{"compound": "MgAl2Se4", "space_group": "No. 166", "method": "HSE06+D3", "cell volume per atom [Å3/atom]": 22.9}
{"compound": "Bi2(SO4)3", "space_group": "No. 148", "method": "r2SCAN", "cell volume per atom [Å3/atom]": 16.9}
{"compound": "SrAs4", "space_group": "No. 92", "method": "r2SCAN", "cell volume per atom [Å3/atom]": 30.1}
{"compound": "ReNi2Ir2", "space_group": "No. 12", "method": "r2SCAN", "cell volume per atom [Å3/atom]": 12.8}
{"compound": "CsPdPtS3", "space_group": "No. 12", "method": "r2SCAN+rVV10", "cell volume per atom [Å3/atom]": 25.0}
{"compound": "Ta2MoB6", "space_group": "No. 191", "method": "r2SCAN", "cell volume per atom [Å3/atom]": 9.0}
{"compound": "Hf2MoPd", "space_group": "No. 225", "method": "r2SCAN+rVV10", "cell volume per atom [Å3/atom]": 17.6}
{"compound": "Sr2CoSbO6", "space_group": "No. 2", "method": "r2SCAN", "cell volume per atom [Å3/atom]": 12.4}
{"compound": "Sc4O5S", "space_group": "No. 164", "method": "r2SCAN", "cell volume per atom [Å3/atom]": 12.2}
{"compound": "Ca2CuSi", "space_group": "Amm2", "method": "r2SCAN", "cell volume per atom [Å3/atom]": 24.1}
{"compound": "Ca2PdPt", "space_group": "No. 225", "method": "r2SCAN", "cell volume per atom [Å3/atom]": 21.0}
{"compound": "Ca2RhSi2", "space_group": "No. 12", "method": "r2SCAN", "cell volume per atom [Å3/atom]": 20.6}
{"compound": "KBaBiO4", "space_group": "No. 107", "method": "r2SCAN+rVV10", "cell volume per atom [Å3/atom]": 16.9}
{"compound": "OsBe", "space_group": "No. 221", "method": "r2SCAN", "cell volume per atom [Å3/atom]": 10.8}
{"compound": "delafossite CuTaN2", "space_group": "R-3m", "experiment": "volume 12.38 Å³/atom (293 K, diffraction)", "method": "r2SCAN+rVV10", "cell volume per atom [Å3/atom]": 12.3}
{"compound": "Sr2Pd2In", "space_group": "No. 15", "experiment": "volume 25.54 Å³/atom (diffraction)", "method": "r2SCAN", "cell volume per atom [Å3/atom]": 25.7}
{"compound": "CsIr2Si2", "space_group": "No. 139", "method": "r2SCAN+rVV10", "cell volume per atom [Å3/atom]": 23.6}
{"compound": "ThRhP", "space_group": "P63/mmc", "method": "r2SCAN", "cell volume per atom [Å3/atom]": 19.7}
{"compound": "BiCl3", "space_group": "No. 148", "experiment": "BiCl3 (Pna21): volume 27.58 Å³/atom (diffraction)", "method": "HSE06+D3", "cell volume per atom [Å3/atom]": 30.3}
{"compound": "B4O5Cl2", "space_group": "No. 5", "method": "r2SCAN+rVV10", "cell volume per atom [Å3/atom]": 17.0}
{"compound": "Lu4YON4", "space_group": "I4/m", "method": "PBE", "cell volume per atom [Å3/atom]": 13.6}
{"compound": "Pd2Pt3Ga", "space_group": "Cm", "method": "r2SCAN", "cell volume per atom [Å3/atom]": 14.9}
{"compound": "KBaAg5Al5", "space_group": "No. 38", "method": "r2SCAN", "cell volume per atom [Å3/atom]": 22.1}
{"compound": "LiErO2", "space_group": "P21/c", "experiment": "volume 12.66 Å³/atom (diffraction)", "method": "r2SCAN", "cell volume per atom [Å3/atom]": 12.5}